HSE06 hybrid DFT gives RbLa₃O₅ [R3m, rhombohedral] a calculated E_g of 4.63 eV.
r2SCAN meta-GGA gives KNaTiO3 [C2/c] a calculated E_g of 4.15 eV.
HSE06 hybrid DFT gives ordered Hg₀.₅Cd₀.₅F₂ [Pmc2₁, orthorhombic] a calculated E_g of 3.47 eV.
DFT (PBE) predicts that Eu2AsBr [R-3m] has a calculated E_g of 0.00 eV.
DD-r²SCANH with spin-orbit coupling gives Ta₃O₇F [Cmm2, orthorhombic] a calculated E_g of 4.12 eV.
HSE06 hybrid DFT gives niobium pentabromide (NbBr₅) [C2/m, monoclinic] a calculated E_g of 2.41 eV. In the lab, NbBr5 (phase not stated) shows a band gap of 2.0 eV.
HSE06 hybrid DFT predicts that BiCuW₂O₈ [P-1, triclinic] has a calculated E_g of 2.56 eV. In the lab, it shows a smallest direct gap of 1.97 eV (triclinic, powder, steady-state photoluminescence).
HSE06 hybrid DFT predicts that metatelluric acid (H₂TeO₄) [P2₁/c, monoclinic] has a calculated E_g of 3.69 eV.